Q: What does DFT (LDA) give for ScNbSe4 [P-6m2] (+1.2% biaxial strain in the (0001) plane)?
A: The mean density of states in a window of roughly ±0.2 eV centred on E_F is 1.104 states/eV per atom.

Q: What does LAK give for cubic ScCd2 [Fd-3m] (in the unit cell of ScAl2)?
A: The mean density of states in a window of roughly ±0.2 eV centred on E_F is 0.867 states/eV per atom.

Task: estimate the DFT-PBE result for trigonal LaTiO3 [P3m1].
Answer: mean density of states in a window of roughly ±0.2 eV centred on E_F 0.472 states/eV per atom, spin polarisation of the electronic states near the Fermi level 96.77 % and max. atomic spin moment m_s 0.867 μ_B
Experiment gives LaTiO3 (orthorhombically distorted perovskite, Pnma) an ordered moment of 0.46 μB (for Ti, neutron scattering).

Task: estimate the DFT-PBEsol result for cubic YRh2 [Fd-3m] (-2.25% (001) biaxial strain) (remark: doubtful: the k-mesh, or the interpolation on it, may be too coarse).
Answer: mean density of states in a window of roughly ±0.2 eV centred on E_F 0.555 states/eV per atom